| compound | symmetry | case | method | remark | volume [Å³ per atom] | lab value |
|---|---|---|---|---|---|---|
| HfZrC2 | R-3m | -1% biaxial strain in the (0001) plane | PBE | - | 12.5 | - |
| Ga3InO6 | Cm | - | SevenNet-0 (machine-learned potential) | - | 11.8 | - |
| SnFe2Si | P-6m2, no. 187 | - | PBEsol | - | 15.0 | - |
| wurtzite MgS | P63mc | - | LDA | - | 21.9 | MgS (Fm-3m): volume = 17.61 Å³/atom (diffraction) |
| MgCaTe2Se8 | I-4, no. 82 | under 4 GPa | PET-MAD-S 1.6 (machine-learned potential) | - | 24.6 | - |
| Cu7Co2P3 | P-3c1, no. 165 | - | PBE | - | 12.5 | - |
| Al3Ga2P2As3 | R3m, no. 160 | uniaxial [1-100] strain of +3% | PBEsol | - | 22.1 | - |
| cotunnite-type CaH2 | Pnma | - | PET-OMat-S+D3(BJ) (machine-learned potential) | - | 11.3 | volume = 12.23 Å³/atom (293 K, diffraction) |
| hexagonal diamond silicon | - | +1.5% biaxial strain parallel to (0001) | EDIP (force field) | - | 20.5 | unstrained Si (Fd-3m): volume = 20.02 Å³/atom (298 K, diffraction) |
| L21 Fe2MnSi | - | - | LDA | not the ground state | 10.2 | volume = 10.92 Å³/atom (diffraction) |
| V2CN | P4/mmm | at 8 GPa | SevenNet-0 (machine-learned potential) | - | 8.6 | - |
| Al2Li3 | R-3m, no. 166 | +1% biaxial strain parallel to (0001) | PET-MAD-S 1.6 (machine-learned potential) | - | 16.7 | - |
| BiPb | P-6m2, no. 187 | - | SevenNet-0 (machine-learned potential) | - | 31.8 | - |
| AlGaIn3N5 | R3m, no. 160 | - | LDA | - | 13.4 | - |
| Ba2PbSnO6 | P4/mmm | - | PBEsol | - | 15.0 | - |
| Al2Ga3Sb5 | R3m, no. 160 | - | MACE-MPA-0 (machine-learned potential) | - | 29.8 | - |
| rutile MgF2 | P42/mnm | +0.5% biaxial strain in the (001) plane | PET-MAD-S 1.6+D3(BJ) (machine-learned potential) | - | 10.8 | unstrained MgF2 (P42/mnm): volume = 10.88 Å³/atom (diffraction) |
| In6N5P | P3m1 | -1.6% biaxial strain in the (0001) plane | PBEsol | - | 16.5 | - |
| rock-salt NaBr | Fm-3m | - | r2SCAN | - | 26.3 | volume = 26.65 Å³/atom (305 K, diffraction) |
| BVO | Cmmm, no. 65 | - | PBEsol | - | 12.7 | BiVO4 (Pbcn): volume = 13.46 Å³/atom (diffraction) |
| wurtzite aluminum nitride | - | - | PBE | - | 10.6 | volume = 10.43 Å³/atom (diffraction) |
| WTiCN | Pmm2, no. 25 | - | PET-MAD-S 1.6 (machine-learned potential) | - | 10.2 | - |
| Mo3TaS5Se3 | Pm, no. 6 | uniaxial [001] strain of -1.5% | GFN1-xTB (tight binding) | - | 17.9 | - |
| 3R-tantalum disulfide | - | - | PBE+D3(BJ) | - | 18.7 | TaS2 (Fmm2): volume = 35.06 Å³/atom (diffraction) |